Calculated properties

Within GGA-PBEsol, CsLaIn2Cl6 (No. 146) is found to have a lowest optical-branch frequency at the BZ center (negative for an imaginary mode) of 37.40 cm^-1.
C6H16ClIN2Zn (No. 15) (P = 3 GPa) was studied in SevenNet-l3i5+D3(BJ) (machine-learned potential), where its lowest optical-branch frequency at the BZ center (negative for an imaginary mode) equals 25.06 cm^-1.
Within GGA-PBEsol, LaAuSi (P63mc) is found to have a lowest optical-branch frequency at the BZ center (negative for an imaginary mode) of 50.62 cm^-1.
Within GGA-PBEsol, ZnAlPSe (R3m) is found to have a lowest optical-branch frequency at the BZ center (negative for an imaginary mode) of 76.13 cm^-1, an average high-frequency dielectric constant of 7.793 and a long-wavelength index of refraction (isotropic average) of 2.792.
V9Re4 (No. 166) was studied in PET-OMat-S (machine-learned potential), where its lowest optical-branch frequency at the BZ center (negative for an imaginary mode) equals 58.25 cm^-1.
La4PbAsTe2 (No. 10) was studied in MACE-MPA-0 (machine-learned potential), where its lowest optical-branch frequency at the BZ center (negative for an imaginary mode) equals 53.83 cm^-1.
Ta2Re (I4/mmm) was studied in GGA-PBEsol, where its lowest optical-branch frequency at the BZ center (negative for an imaginary mode) equals 153.6 cm^-1.
As measured, unstrained PbCl2 (Pnma) has an electronic permittivity of 4.5 (square of refractive index). As measured, unstrained PbCl2 (cotunnite, Pnma) has a refractive index of 2.217 (at 589 nm, natural mineral). Within GGA-PBEsol, orthorhombic PbCl2 ([010]–[100] shear strain: +0.75%) is found to have a lowest optical-branch frequency at the BZ center (negative for an imaginary mode) of 23.95 cm^-1, an average high-frequency dielectric constant of 5.195 and a long-wavelength index of refraction (isotropic average) of 2.279.
Mo3Ru4Zn (R-3m) was studied in GGA-PBEsol, where its lowest optical-branch frequency at the BZ center (negative for an imaginary mode) equals 51.20 cm^-1.
hexagonal diamond (C) was studied in PET-MAD-S 1.6 (machine-learned potential), where its lowest optical-branch frequency at the BZ center (negative for an imaginary mode) equals 522.1 cm^-1.
Within GGA-PBEsol, Pb2LaTaO6 (No. 148) is found to have a lowest optical-branch frequency at the BZ center (negative for an imaginary mode) of 56.40 cm^-1.
Within PET-OMat-S+D3(BJ) (machine-learned potential), C2N2O6S2 (No. 15) (P = 1.5 GPa) is found to have a lowest optical-branch frequency at the BZ center (negative for an imaginary mode) of 55.25 cm^-1.
Within PET-OMat-S (machine-learned potential), Rb2Sc2Bi2S (I4/mmm) is found to have a lowest optical-branch frequency at the BZ center (negative for an imaginary mode) of 46.02 cm^-1.
Within GGA-PBEsol, K2AgAuTe2 (No. 187) is found to have a lowest optical-branch frequency at the BZ center (negative for an imaginary mode) of 32.25 cm^-1.
Y2TaNbSn2 (No. 115) was studied in HSE, where its lowest optical-branch frequency at the BZ center (negative for an imaginary mode) equals 82.12 cm^-1.
As measured, unstrained Li3PO4 (Pmn21) has a refractive index of 1.557 (at 589 nm, middle principal value, optical mineralogy). beta-Li3PO4 (under uniaxial strain of -3% in the [100] direction) was studied in GGA-PBEsol, where its lowest optical-branch frequency at the BZ center (negative for an imaginary mode) equals 151.4 cm^-1, its average high-frequency dielectric constant equals 2.582 and its long-wavelength index of refraction (isotropic average) equals 1.607.
Within GGA-PBEsol, PbCdSe2 (P4/mmm) is found to have a lowest optical-branch frequency at the BZ center (negative for an imaginary mode) of 24.55 cm^-1.
Cs2SnIClBr2 (No. 6) was studied in GGA-PBEsol, where its lowest optical-branch frequency at the BZ center (negative for an imaginary mode) equals -105.0 cm^-1.
Within GGA-PBEsol, Ca2ZrO2Se2 (No. 139) is found to have a lowest optical-branch frequency at the BZ center (negative for an imaginary mode) of -87.34 cm^-1, an average high-frequency dielectric constant of 6.737 and a long-wavelength index of refraction (isotropic average) of 2.595.
TlIn4I5 (R-3m) was studied in PBEsol0, where its lowest optical-branch frequency at the BZ center (negative for an imaginary mode) equals 23.82 cm^-1.
Within r²SCAN, KUO3 (Pm-3m) (remark: doubtful) is found to have a lowest optical-branch frequency at the BZ center (negative for an imaginary mode) of 120.2 cm^-1.
Within MACE-MPA-0 (machine-learned potential), Li2C2N2TeSe (P3m1) is found to have a lowest optical-branch frequency at the BZ center (negative for an imaginary mode) of 15.11 cm^-1.
Within GGA-PBEsol, GeSc2Se2Te2 (R-3m) is found to have a lowest optical-branch frequency at the BZ center (negative for an imaginary mode) of 16.67 cm^-1.
NbNO5 (No. 129) was studied in PET-MAD-S 1.6 (machine-learned potential), where its lowest optical-branch frequency at the BZ center (negative for an imaginary mode) equals -125.5 cm^-1.